Calculated properties

## Sc2PdAg (space group Fm-3m)
PBEsol results
c44: 42.27 GPa
Hill-averaged Poisson ratio: 0.353
polycrystalline P-wave velocity: 4.749 km/s
shear sound speed (polycrystalline): 2.265 km/s
Θ_D (elastic): 287.7 K

## Ag2InGaSSe3 (space group P1)
HSE06 results
heat of formation: -0.57 eV/atom

## KInCl3 (space group R3), +1% biaxial strain in (0001), no Poisson relaxation
evGW0@r2SCAN results
computed minimum direct band gap: 5.075 eV

## PdNiSi2 (space group P4/mmm), keeping the PdNiGa2 lattice
MS-PBEl results
density of states within about 0.2 eV of the Fermi energy: 0.372 states/eV per atom
mean carrier speed at the Fermi energy: 6.729 10⁵ m/s

## Zr6GaSb (space group Pm-3)
PBEsol results
lowest zone-center optical phonon frequency (negative if imaginary): 92.07 1/cm

## Pt3Pd3Ag3In2Ga (space group Cmm2)
MS-B86bl results
cell volume per atom: 16.2 Å3/atom

## Cd3ZnS2Te2 (space group R3m)
Stillinger-Weber (force field) results
remark: without LO-TO splitting
highest phonon wavenumber at q = 0 (without LO–TO splitting): 412 1/cm

## HfZrMo3Cr (space group R3m)
HSE06 results
density of states within about 0.4 eV of the Fermi energy: 0.456 states/eV per atom
highest Γ-point phonon frequency of the simulation cell: 328.6 1/cm
enthalpy of mixing ΔH_mix from the R-3m end members Hf2Mo3Cr and Zr2Mo3Cr: -0.838 meV/atom

## CsTe (space group Pbam)
PET-OMAD-S (machine-learned potential) results
cell volume per atom: 42.5 Å3/atom

## Pb2Hg2ZnS5 (space group I-4m2)
MACE-MPA-0 (machine-learned potential) results
remark: without LO-TO splitting
highest phonon wavenumber at q = 0 (without LO–TO splitting): 250 1/cm

## Ca4AsSbO (space group I4mm), +1.6% (100) biaxial strain
HSE06 results
computed energy band gap: 1.76 eV

## GeSi3 (space group Pmma), under uniaxial strain of +2% in the [100] direction
LDA results
energy difference ΔE with respect to the unstrained lattice: 3.818 meV/atom
applied uniaxial stress (σ > 0 for tension): 2.993 GPa

## 10H-zinc monosulfide
r2SCAN results
lowest zone-center optical phonon frequency (negative if imaginary): 27.90 1/cm
mean high-frequency relative permittivity: 5.422
direction-averaged n(0): 2.329
linear birefringence (e-ray index minus o-ray index): 0.004
experimental value: ZnS (phase not stated): refractive index 2.4 (Ag-activated); ZnS (sphalerite, F-43m): electronic permittivity 5.2; ZnS (wurtzite, P63mc): size of the birefringence 0.004 (single crystal, at 1400 nm)

## Ba3CaTe4 (space group Cmmm)
DD-RSH-CAM+SOC results
computed energy band gap: 2.33 eV

## CsRbNaAlH6 (space group F-43m), -0.5% (001) biaxial strain
PBEsol results
static dielectric constant ε_0: 8.6

## TaBiO5 (space group C2/c)
r2SCAN+D3(BJ) results
heat of formation: -1.79 eV/atom

## Cs6Au2IBr3 (space group C2)
HSE06 results
computed energy band gap: 3.76 eV

## LuF3 (lutetium(III) fluoride) (space group Pm-3m), R-3c before relaxation
TASK results
computed energy band gap: 9.40 eV

## Sr2SH2 (space group I4/mmm), keeping the Ba2SH2 lattice
r2SCAN results
lowest zone-center optical phonon frequency (negative if imaginary): 15.15 1/cm

## WCu2Ni (space group I4/mmm)
HISS results
remark: without LO-TO splitting
highest phonon wavenumber at q = 0 (without LO–TO splitting): 276 1/cm

## V4IBr7 (space group P3m1)
rVV10 results
remark: not the ground state
m_h* (harmonic average over directions): 2.681 m_0
G_H: 13.40 GPa
Young's modulus (Voigt–Reuss–Hill average): 34.24 GPa
highest Γ-point phonon frequency of the simulation cell: 239.9 1/cm
highest spin magnetic moment among all atomic sites: 2.689 μ_B
enthalpy of mixing ΔH_mix from the P-3m1 end members VI2 and VBr2: 6.285 meV/atom

## AlAsO4 (aluminum orthoarsenate) (space group Cmmm)
vdW-DF-cx results
conduction-band effective mass: 0.31 m_0

## NiSi (space group P63/mmc)
HSE06 results
density of states within about 0.2 eV of the Fermi energy: 0.310 states/eV per atom
mean carrier speed at the Fermi energy: 9.461 10⁵ m/s

## La2Cu3Si (space group Pmm2)
PBEsol results
heat of formation: -0.35 eV/atom

## Mg3ZnSe4 (space group Cmmm)
vdW-DF3-opt2 results
heat of formation: -1.06 eV/atom

## AgBiOSe (space group P4/nmm), +1.5% (110) biaxial strain
MN12-SX results
computed energy band gap: 1.17 eV
experimental value: unstrained AgBiOSe (P4/nmm): band gap 0.95 eV (powder, diffuse reflectance)

## Bi2GeS (space group I-42d)
PBEsol results
remark: without LO-TO splitting
highest phonon wavenumber at q = 0 (without LO–TO splitting): 209 1/cm

## YAsTe (space group P4/nmm), keeping the ScAsTe lattice
PBEsol results
avg. NN distance r_NN: 2.864 Å
average Y-site bond length (9 nearest neighbors): 2.946 Å

## Sr2CaInN3 (space group P4/mmm)
BEEF-vdW results
lowest zone-center optical phonon frequency (negative if imaginary): 78.89 1/cm

## BaZrSe3 (barium zirconium selenide) (space group Cmmm), keeping the BaZrS3 lattice
PBEsol results
remark: without LO-TO splitting
highest phonon wavenumber at q = 0 (without LO–TO splitting): 316 1/cm

## NdSF (space group Cmme)
SevenNet-0 (machine-learned potential) results
heat of formation: -3.00 eV/atom

## Sr2ZrTiN4 (space group P4mm)
r2SCAN results
m_h* (harmonic average over directions): 0.574 m_0